Simulation summary

Li7In (space group P-1, No. 2); LDA; volume: 17.7 Å³ per atom
LiScO2 (space group R-3m, No. 166); PBEsol; volume: 12.3 Å³ per atom
Mo2Co3Al (space group Cmmm, No. 65), at 6 gigapascals; EAM (force field) (remark: doubtful: it relaxed to a cell whose proportions differ from the given one's by over 8%); volume: 13.1 Å³ per atom
CO2-III (space group Cmce), at 1 GPa; r2SCAN+D3(BJ); volume: 12.9 Å³ per atom; vs observed: CO2 (Pa-3) at ambient pressure: volume 14.82 Å³/atom (150 K, diffraction)
AgCu2SbTe4 (space group I-42m, No. 121); r2SCAN; volume: 29.5 Å³ per atom
Hf2Ta6SiGe3 (space group C2); PBEsol; volume: 16.8 Å³ per atom
PNO2F6 (space group C2/m, No. 12), at 1 gigapascals; rev-vdW-DF2; volume: 11.3 Å³ per atom
CS14 (space group R-3m), at 0.5 GPa; rev-vdW-DF2; volume: 24.1 Å³ per atom; vs observed: CS14 (R-3m) at ambient pressure: volume 25.30 Å³/atom (diffraction)
Cu2Au2Sn (space group P3m1); MS0; volume: 16.6 Å³ per atom
CaIrO3 (space group P6322, No. 182), at 4 gigapascals; LDA; volume: 12.6 Å³ per atom; vs observed: CaIrO3 (Cmcm) at ambient pressure: volume 11.34 Å³/atom (diffraction)
C4H6N2S2Sn (space group Pmmn); r2SCAN+D3(BJ); volume: 13.6 Å³ per atom; vs observed: volume 13.92 Å³/atom (174 K, diffraction)
C14H4I6N4 (space group P-1, No. 2); r2SCAN+D3(BJ)-ATM+SOC; volume: 18.9 Å³ per atom